First-principles data

beta-SnS, (010) plane strained biaxially by -2% / GGA-PBEsol / mean atomic volume 22.4 A^3/atom [measured: unstrained SnS (Pnma): volume 24.19 Å³/atom (diffraction)]
WMn2GaB4 (space group No. 47) / DFT-LDA / magnetic moment per atom 0.23 μB per atom
Co2Pt2PdNi (space group No. 99), (001) plane strained biaxially by +1.5% / MACE-MPA-0 (machine-learned potential) / mean atomic volume 13.6 A^3/atom
Rh7Cd (space group No. 225) / r2SCAN meta-GGA / mean atomic volume 14.4 A^3/atom
Ta2WVS8 (space group P3m1) / mBEEF (remark: doubtful: it includes the strain energy of another functional's geometry) / E_form -0.92 eV/atom
Sr2SnH8 (space group No. 12) / GGA-PBEsol / mean atomic volume 14.3 A^3/atom
Os2Fe4GaSn (space group No. 38), (010) plane strained biaxially by +1.2% / LAK / DOS within ~0.2 eV of E_F 0.416 states/eV per atom / spin polarization near the Fermi level -24.30 % / highest spin moment of any atom 2.930 μ_B
PtNi7 (space group No. 187) / optB88-vdW / DOS within ~0.2 eV of E_F 1.907 states/eV per atom / spin polarization near the Fermi level -79.30 % / highest spin moment of any atom 0.679 μ_B
MgTlAlTe4 (space group No. 82), using the MgInAlTe4 cell parameters / GGA-PBEsol / bulk elastic modulus 28 GPa
AgAu2AsS4 (space group Pmn21) / MS1 (remark: doubtful: it includes the strain energy of another functional's geometry) / E_form 0.05 eV/atom
Ge2BiNbO6 (space group No. 146) / rev-vdW-DF2 / E_form -1.76 eV/atom
C2N4O4Te3 (space group No. 15) / HSE06+D3 / mean atomic volume 18.9 A^3/atom
SrBi2PbO6 (space group No. 146) / r2SCAN meta-GGA (remark: doubtful) / CBM effective mass 3.53 mₑ
Ca2MgHgAs4 (space group No. 119) / r2SCAN meta-GGA / density ρ 5.528 g/cm3 / mean nearest-neighbour distance 2.857 angstrom / a-axis lattice constant 4.086 angstrom / c 21.76 angstrom / average of the 8 shortest interatomic distances from the Ca site 3.127 angstrom
Au5Zn3 (space group P4/mmm), +1% biaxial strain in the (001) plane / r2SCAN+D4 / DOS within ~0.2 eV of E_F 0.222 states/eV per atom / E_strain 0.895 meV atom⁻¹ / mean in-plane stress σ_∥ (positive = tensile) 1.016 GPa
PuGa3 (space group No. 221) / HSE06 hybrid DFT (remark: doubtful: the result may have an error that comes from the set-up or the analysis) / highest spin moment of any atom 5.230 μ_B
La3LuBiSb3 (space group No. 38) / PET-OMat-S (machine-learned potential) / bulk elastic modulus 51 GPa
C4H8N2O4 (space group C2/m), +3.6% shear strain between [100] and [010] / DFT-LDA (remark: doubtful) / reciprocal of the direction-averaged inverse hole effective mass 5.567 mₑ
CaGaAsO (space group No. 186), applied [0001]–[1-100] shear of +0.75% / HISS (remark: doubtful) / CBM effective mass 0.27 mₑ
fergusonite LuNbO4 (space group No. 15), +1% [010] uniaxial strain / HSE06 hybrid DFT / first-shell O bond distance (max.) 1.912 angstrom / average Poisson strain -0.194 %
CCl3F3Si (space group No. 12), 3 GPa / HSE06+D3 / a-axis lattice constant 11.21 angstrom / unit-cell parameter b 8.753 angstrom / c 5.782 angstrom / density ρ 2.385 g/cm3 / mean nearest-neighbour distance 1.660 angstrom / minimum first-shell distance around Cl 1.994 angstrom [measured: CCl3F3Si (C2/m): a = 11.644, b = 9.383, c = 6.227 Å (single crystal, single-crystal X-ray diffraction, on the paper's own axes)]
ScTa6Nb2 (space group No. 164) / r2SCAN meta-GGA / DOS within ~0.2 eV of E_F 1.127 states/eV per atom
Pd2Ga3 (space group P63/mmc) / rMS-RPBEl / mean atomic volume 17.1 A^3/atom
C5FeO5 (space group No. 15), (100) plane strained biaxially by +2.4% / HSE06+D3 / calculated bandgap 4.92 eV
Co2C (space group No. 60), using the Co2N cell parameters / r2SCAN meta-GGA / Debye characteristic temperature from elastic data 557.3 K
chalcopyrite CuAlSe2 (space group No. 122), +3% equibiaxial strain in (100), other strain components zero / MS-B86bl / CBM effective mass 0.13 mₑ
HfGe (space group No. 62) / optB88-vdW / E_form -0.59 eV/atom
W3MoN4 (space group Fmm2) / SevenNet-l3i5 (machine-learned potential) / mean atomic volume 10.4 A^3/atom
Li2HgSiSeTe3 (space group P1) / HSE06 hybrid DFT / calculated bandgap 1.64 eV
Ba2LaSbO6 (space group Fm-3m) / r2SCAN meta-GGA / E_form -2.92 eV/atom
double perovskite Ba2CaWO6 (space group No. 225) / MACE-MPA-0 (machine-learned potential) / lowest optical phonon frequency at Γ (imaginary shown as negative) -90.01 cm⁻¹
Pt3AuCd4 (space group No. 123) / PET-OMAD-S (machine-learned potential) / E_form -0.28 eV/atom